* Cd5Hg3S8 (P3m1): GGA-PBEsol lowest optical phonon at the zone centre (negative if imaginary) 16.18 cm⁻¹
* Na$_{2}$AlInH$_{8}$ (Amm2): RPA@r²SCAN energy of mixing from NaInH4 and NaAlH4 in the Cmcm structure 2.665 meV/atom
* B2 TiRu (Pm-3m), -1.5% uniaxial strain along [111]: DFT-LDA (remark: without LO-TO splitting) highest zone-center phonon 245 cm⁻¹
* NaCO3 (R-3c): TM (remark: doubtful: the average over energy may be far from the value at the Fermi level itself, and can even change the other way) density of states within about 0.2 eV of the Fermi level 0.795 states/eV per atom
* HfSTe (P$\bar{6}$m2): r²SCAN+rVV10 density of states within about 0.2 eV of the Fermi level 0.353 states/eV per atom
* SnGeO$_{2}$ (P4/nmm), ε = +2% along [100], all other strain components zero: rev-vdW-DF2 lowest optical phonon at the zone centre (negative if imaginary) -60.77 cm⁻¹
* Co$_{3}$NiRu$_{4}$ (Im$\bar{3}$m): HSEsol (remark: doubtful) lowest optical phonon at the zone centre (negative if imaginary) 62.80 cm⁻¹
* stannite Cu2HgSnSe4 (I-42m), +1.5% uniaxial strain along [110]: HISS volume 24.7 Å³ per atom; vs observed: unstrained Cu2HgSnSe4 (I-42m): volume 24.25 Å³/atom (diffraction)
* Mo$_{2}$PtCu (Pmm2): rSCAN density of states within about 0.2 eV of the Fermi level 0.551 states/eV per atom, mean Fermi velocity 4.121 10⁵ m/s
* W$_{3}$Pt$_{6}$Co$_{2}$Cu (Cmmm): r2SCAN meta-GGA mean distance from Co to its 12 nearest neighbours 2.713 Å
* Ti$_{2}$Ag$_{2}$NiCuZn$_{2}$ (P$\bar{4}$m2): HSEsol+SOC theoretical band gap 0.00 eV
* strontium fluorosilicate (#148), using the CaSiF6 cell parameters: GGA-PBEsol theoretical smallest direct gap 7.646 eV